Q: What does HSE06 give for an atomically thin sheet of HfMoSe2Te2 (remark: doubtful: differences from other cells or methods may come from unequal k-meshes, smearings or other settings)?
A: The highest spin magnetic moment among all atomic sites is 1.645 Bohr magnetons.

Q: What does r²SCAN give for La2YMn2O7 [Cmcm]?
A: The highest spin magnetic moment among all atomic sites is 4.100 Bohr magnetons.

Task: estimate the PBE result for B2CrRuW [Pnnm, no. 58].
Answer: highest spin magnetic moment among all atomic sites 0.410 Bohr magnetons

Task: estimate the HSE06 result for Cr2FeS4 [Fd-3m, no. 227] (uniaxial [110] strain of +2.4%, laterally clamped).
Answer: highest spin magnetic moment among all atomic sites 3.280 Bohr magnetons
Measurements on Cr2FeS4 (Fd-3m) find an ordered moment of 4.2 μB (for Fe, at 4.2 K, by neutron diffraction, on a powder).

Q: What does r²SCAN give for Bi2Mn2O7Rb2 [P-3m1, no. 164]?
A: The highest spin magnetic moment among all atomic sites is 3.730 Bohr magnetons.

Task: estimate the PBE result for BaMnO6SnSr [P3m1, no. 156].
Answer: highest spin magnetic moment among all atomic sites 2.755 Bohr magnetons

Task: estimate the vdW-DF-C09 result for Co5MgO6 [P3m1, no. 156] (external pressure of 8 GPa).
Answer: highest spin magnetic moment among all atomic sites 2.454 Bohr magnetons

Task: estimate the PBE+U result for Co2FeO6W [P1, no. 1].
Answer: highest spin magnetic moment among all atomic sites 4.290 Bohr magnetons

Q: What does PBE+D4 give for CuF4Na2 [P21/c, no. 14] (uniaxial [010] strain of +3%, laterally clamped)?
A: The highest spin magnetic moment among all atomic sites is 0.760 Bohr magnetons.

Task: estimate the r²SCAN result for CsF6GaNi [Imma, no. 74].
Answer: highest spin magnetic moment among all atomic sites 1.770 Bohr magnetons

Q: What does PBEsol give for AgLiMn2O4 [Pmm2, no. 25] (lattice parameters set to NaLiMn2O4 values)?
A: The highest spin magnetic moment among all atomic sites is 3.600 Bohr magnetons.

Task: estimate the PBE result for CoHf4Sb2 [I4/mcm, no. 140].
Answer: highest spin magnetic moment among all atomic sites 0.000 Bohr magnetons

Q: What does PBE give for Fe2Ga7La3 [Cmmm, no. 65]?
A: The highest spin magnetic moment among all atomic sites is 1.920 Bohr magnetons.

Task: estimate the optB86b-vdW result for a sheet of MnFeP2Se6 (on the lattice of MnFeP2S6).
Answer: highest spin magnetic moment among all atomic sites 3.924 Bohr magnetons

Q: What does HSE06 give for FeIn2S4 [Fd-3m, no. 227] (+3.6% strain applied along the [001] axis)?
A: The highest spin magnetic moment among all atomic sites is 3.373 Bohr magnetons.

Task: estimate the PBE result for Cr6Fe7Nb2Ta11 [R-3m, no. 166].
Answer: highest spin magnetic moment among all atomic sites 1.630 Bohr magnetons

Task: estimate the LDA+U result for Cr2O4Zn [I41/amd, no. 141] (under biaxial strain of +2.25% in the (001) plane).
Answer: highest spin magnetic moment among all atomic sites 2.442 Bohr magnetons

Task: estimate the PBE+U result for NaSrV2F11 [I4/m].
Answer: highest spin magnetic moment among all atomic sites 1.040 Bohr magnetons

Q: What does PBEsol+U give for MnO3Sb [C2/c, no. 15] (ferromagnetic (100) sheets with alternating magnetization)?
A: The highest spin magnetic moment among all atomic sites is 3.817 Bohr magnetons.

Task: estimate the PBEsol result for gamma-FeNaO2.
Answer: highest spin magnetic moment among all atomic sites 3.442 Bohr magnetons
Experimentally, FeNaO2 (β, Pna21) has an ordered moment of 4.2 μB (for Fe, 290 K).

Task: estimate the PBE result for Mn [Im-3m, no. 229] (remark: not the ground state).
Answer: highest spin magnetic moment among all atomic sites 0.833 Bohr magnetons
Experiment gives Mn (I-43m) an ordered moment of 0.2 μB (for Mn).

Task: estimate the PBE+U result for Co3GdGe2 [P-62m, no. 189].
Answer: highest spin magnetic moment among all atomic sites 6.910 Bohr magnetons

Task: estimate the r²SCAN result for FNaO15V6 [Amm2, no. 38].
Answer: highest spin magnetic moment among all atomic sites 0.000 Bohr magnetons

Task: estimate the PBEsol result for GeMnTe4Tl2 [I-42m, no. 121] (under biaxial strain of -2.4% in the (001) plane).
Answer: highest spin magnetic moment among all atomic sites 3.938 Bohr magnetons, strain-induced change in total energy 4.673 meV per atom and mean biaxial stress (tension positive) -1.131 GPa

Task: estimate the PBE result for murashkoite (FeP).
Answer: highest spin magnetic moment among all atomic sites 0.603 Bohr magnetons
Experimentally, it has an ordered moment of 0.37 μB (MnP-type orthorhombic, helimagnetic, for Fe, neutron diffraction).

Q: What does PBEsol give for Hf2O8TiV [Cm, no. 8] (under biaxial strain of +1.2% in the (001) plane)?
A: The highest spin magnetic moment among all atomic sites is 0.960 Bohr magnetons and the mean biaxial stress (tension positive) is 3.165 GPa.

Task: estimate the rev-vdW-DF2 result for AuFeOS [R3m].
Answer: highest spin magnetic moment among all atomic sites 1.695 Bohr magnetons

Task: estimate the PBE+U result for Gd2O2Se [P-3m1, no. 164].
Answer: highest spin magnetic moment among all atomic sites 6.842 Bohr magnetons

Task: estimate the PBE result for Al3V2Zn9 [P-3m1, no. 164].
Answer: highest spin magnetic moment among all atomic sites 0.000 Bohr magnetons

Q: What does PBE+U give for K2MnC2O6 [Fdd2]?
A: The highest spin magnetic moment among all atomic sites is 4.620 Bohr magnetons.

Task: estimate the HSE03 result for CrInO3 [Pna21, no. 33].
Answer: highest spin magnetic moment among all atomic sites 2.916 Bohr magnetons
When CrInO3 (Pnma) is measured, the ordered moment is 2.5 μB (for Cr, 1.5 K, neutron powder diffraction).

Task: estimate the PBE result for AuFeGe2Pd2 [Pnma, no. 62].
Answer: highest spin magnetic moment among all atomic sites 2.430 Bohr magnetons